DFT results

With PET-MAD-S 1.6 (machine-learned potential), we obtain for CdZnS2 (space group P3m1) an energy relative to the R3m structure of -0.27 meV/atom.

With GGA-PBEsol, we obtain for In2GaSb2Bi (space group Imm2) (-4.5% uniaxial strain along [001]) (remark: doubtful) an energy relative to the unstrained cell of 7.178 meV/atom.

With r²SCAN, we obtain for YAlN2 (space group P4/mmm) a volume of 12.1 Å³/atom.

With rev-vdW-DF2, we obtain for PtSnMoS6 (space group P3m1) a lattice constant a of 3.509 Å, a lattice constant c of 16.71 Å, a density of 5.612 g/cm³ and a mean distance to the nearest neighbour of 2.470 Å.

With SevenNet-l3i5+D3(BJ) (machine-learned potential), we obtain for InGa3S4 (space group P3m1) an energy of formation of -0.67 eV/atom.

Calculations on InGaO3 (space group R-3) (+0.8% biaxial strain in the (0001) plane) with GGA-PBEsol yield a volume of 11.3 Å³/atom. Experimentally, unstrained InGaO3 (P63/mmc) has a volume of 11.42 Å³/atom (diffraction).

With GGA-PBEsol, we obtain for Cd2MgSe3 (space group I-4m2) an energy of formation of -0.78 eV/atom.

With GGA-PBEsol, we obtain for Ti2SiGe (space group Pmmm) an energy of formation of -0.57 eV/atom.

Calculations on Ba2ZrTiO6 (space group P4mm) with GGA-PBEsol (remark: without LO-TO splitting) yield a top optical phonon of 756 cm-1.

With revPBE+U, we obtain for copper indium oxide (space group R3m) a density of states within about 0.2 eV of the Fermi level of 0.273 states/eV per atom and a mean Fermi velocity of 1.784 10⁵ m/s.

With PBE+rVV10L, we obtain for Bi3Te2Se (space group P-3m1) (remark: doubtful: it includes the strain energy of another functional's geometry) an energy of formation of -0.22 eV/atom.

Calculations on wurtzite CdS (space group P63mc) with PBE+D3(BJ) (remark: without LO-TO splitting) yield a top optical phonon of 295 cm-1. Measurements on CdS (F-43m) find a highest zone-centre phonon of 246 cm⁻¹ (film, 4.1 nm, 100 K, in situ resonant Raman).

With GGA-PBE, we obtain for V2GaN (space group P63/mmc) (-1% uniaxial strain along [0001]) a theoretical band gap of 0.00 eV.

Calculations on K2CdZnBi2 (space group P-6m2) with r²SCAN yield a volume of 35.6 Å³/atom.

Calculations on an isolated sheet of chromium tribromide (+1.5% biaxial strain in its plane) with GGA-PBE yield a net moment of 0.75 μB/atom.

Calculations on InGaMgO4 (space group R3m) (+1% uniaxial strain along [0001]) with GGA-PBE yield an energy relative to the unstrained cell of 0.641 meV/atom and a uniaxial stress, positive in tension of 1.703 GPa.

Calculations on ZrS (space group P4/nmm) (+2% biaxial strain in the (100) plane) with PET-MAD-S 1.6 (machine-learned potential) yield a volume of 19.2 Å³/atom. Measurements on unstrained ZrS (P4/nmm) find a volume of 19.88 Å³/atom (diffraction).

With PBE0@PBE, we obtain for Ge3Si3N8 (space group C2) (+2% biaxial strain in the (010) plane, other dimensions held) a theoretical smallest direct gap of 4.854 eV.

Calculations on α-gallium with GGA-PBEsol yield a lattice constant a of 4.498 Å, a lattice constant c of 4.511 Å, a density of 5.970 g/cm³, a mean distance to the nearest neighbour of 2.495 Å, a shortest distance from Ga to its first shell of neighbours of 2.495 Å and a longest distance from Ga to its first shell of neighbours of 2.772 Å. Experimentally, Ga (Cmce) has a = 4.523, b = 7.661, c = 4.524 Å (diffraction, on the paper's own axes) and a density of 5.91 g/cm³ (complex, 298 K).

Calculations on SnSiO4 (space group F-43m) with GGA-PBEsol yield a volume of 22.4 Å³/atom.

With GGA-PBEsol, we obtain for Mg2AgSn2 (space group I41/amd) (on the lattice of Li2AgSn2) a theoretical band gap of 0.00 eV.

Calculations on ZrRh (space group Pm-3m) with r²SCAN yield a density of 9.140 g/cm³, a mean distance to the nearest neighbour of 2.840 Å, a lattice constant a of 3.279 Å and a mean distance from the Zr site to its 8 nearest neighbours of 2.840 Å. In the lab, ZrRh (Pm-3m) shows a = 3.255 Å (CsCl-type, high-temperature form).

Calculations on Cd5Ga3 (space group Pmmm) (+2% biaxial strain in the (010) plane) with GGA-PBEsol yield a lattice constant a of 3.040 Å, a lattice constant b of 4.078 Å, a lattice constant c of 13.25 Å, a density of 7.797 g/cm³, a mean distance to the nearest neighbour of 3.015 Å and a shortest distance from Ga to its first shell of neighbours of 2.998 Å.

With GGA-PBE, we obtain for ScInGa2O6 (space group R3) (+2.4% biaxial strain in the (0001) plane) a lowest optical phonon at the zone centre (negative if imaginary) of 128.0 cm⁻¹, a mean electronic relative permittivity of 4.880, a long-wavelength refractive index (mean over directions) of 2.209 and a birefringence (extraordinary less ordinary index) of -0.102.

Calculations on Li2TaSbO6 (space group P4/m) with GGA-PBE yield a volume of 11.6 Å³/atom.

Calculations on GaAsP2Se6 (space group P21) with LDA yield a theoretical smallest direct gap of 0.556 eV.

With GGA-PBE, we obtain for NiMo (space group P4/mmm) a volume of 13.2 Å³/atom.

With HSE06@PBE, we obtain for InGa2AlO6 (space group R3) (-1% uniaxial strain along [0001]) a theoretical smallest direct gap of 4.154 eV.

With PBEsol0, we obtain for GeSi3 (space group P3m1) a theoretical smallest direct gap of 1.963 eV.

Calculations on BaPtSn (space group P-6m2) with WC yield a density of states within about 0.2 eV of the Fermi level of 0.806 states/eV per atom.

Calculations on VReS2Te2 (space group P-6m2) (+1% biaxial strain in the (0001) plane) with PBE+D3(BJ) yield a volume of 19.1 Å³/atom.

Calculations on GeSi2N4 (space group R3m) (-1.5% uniaxial strain along [0001]) with PET-OMat-S (machine-learned potential) yield an energy relative to the unstrained cell of 4.057 meV/atom and a uniaxial stress, positive in tension of -9.626 GPa.